Simulation summary

Q: What does MACE-MPA-0 (machine-learned potential) give for GeSnO2 (space group Pma2) (remark: doubtful: it includes the strain energy of another functional's geometry)?
A: The energy of formation is -1.29 eV/atom.

Q: What does GGA-PBEsol give for hexagonal Ag2CSr2Te (space group No. 187)?
A: The energy of formation is 0.03 eV/atom.

Task: estimate the GGA-PBE result for trigonal MoReSTe3 (space group No. 156) (remark: doubtful: it includes the strain energy of another functional's geometry).
Answer: energy of formation -0.10 eV/atom

Q: What does r²SCAN give for trigonal Se8Sn3Ti (space group No. 164) (remark: doubtful: it includes the strain energy of another functional's geometry)?
A: The energy of formation is -0.61 eV/atom.

Task: estimate the GGA-PBEsol result for Sr2SnTiO6 (space group Fm-3m).
Answer: energy of formation -2.80 eV/atom

Q: What does GGA-PBE give for hexagonal AgAuCa2P2 (space group No. 187)?
A: The energy of formation is -0.82 eV/atom.

Task: estimate the DFT-LDA result for monoclinic GeNiRuSi (space group No. 6).
Answer: energy of formation -0.48 eV/atom

Q: What does GGA-PBE give for tetragonal Al2N4ScY (space group No. 111)?
A: The energy of formation is -1.34 eV/atom.

Task: estimate the GGA-PBE result for GeSb2SeTe3 (space group Imm2).
Answer: energy of formation -0.07 eV/atom

Task: estimate the GGA-PBE result for tetragonal C2Hf2NNb (space group No. 107).
Answer: energy of formation -1.15 eV/atom

Q: What does r²SCAN give for trigonal O3SnZn2 (space group No. 156)?
A: The energy of formation is -1.33 eV/atom.

Task: estimate the MACE-MPA-0 (machine-learned potential) result for rhombohedral NO3Sc3 (space group No. 166).
Answer: energy of formation -3.08 eV/atom

Measurements on HfO4Si (I41/amd) find a formation enthalpy of -2050 kJ/mol (powder, 298 K, drop solution calorimetry).
Task: estimate the MACE-MPA-0 (machine-learned potential) result for trigonal HfO4Si (space group No. 164).
Answer: energy of formation -3.03 eV/atom

Task: estimate the MACE-MPA-0 (machine-learned potential) result for tetragonal BaCaMg2O4 (space group No. 123).
Answer: energy of formation -2.52 eV/atom

Task: estimate the PET-MAD-S 1.6 (machine-learned potential) result for Cd5S2SeTe2 (space group R3m).
Answer: energy of formation -0.68 eV/atom

Q: What does WC give for orthorhombic In2PTe (space group No. 40)?
A: The energy of formation is -0.01 eV/atom.

Task: estimate the GGA-PBE result for trigonal C2Ge2PbSi3 (space group No. 156) (remark: doubtful: it includes the strain energy of another functional's geometry).
Answer: energy of formation 0.22 eV/atom

Task: estimate the r2SCAN+rVV10 result for monoclinic FeH4O4Pt (space group No. 10) (remark: doubtful: it includes the strain energy of another functional's geometry).
Answer: energy of formation -0.76 eV/atom

Q: What does MACE-MPA-0 (machine-learned potential) give for tetragonal BaO4Sr (space group No. 97)?
A: The energy of formation is -1.86 eV/atom.

Task: estimate the rSCAN result for monoclinic O6Se2TiZr3 (space group No. 6) (remark: doubtful: it includes the strain energy of another functional's geometry).
Answer: energy of formation -2.99 eV/atom

Q: What does r²SCAN give for trigonal AuCuPd2Sn2 (space group No. 164)?
A: The energy of formation is -0.22 eV/atom.

Q: What does GGA-PBE give for rhombohedral Co3Rh (space group No. 166)?
A: The energy of formation is 0.07 eV/atom.

Task: estimate the MACE-MPA-0 (machine-learned potential) result for W4Ta3 (space group C2/m).
Answer: energy of formation -0.08 eV/atom

Q: What does PET-MAD-S 1.6 (machine-learned potential) give for monoclinic CHf2N2Zr (space group No. 6)?
A: The energy of formation is -1.71 eV/atom.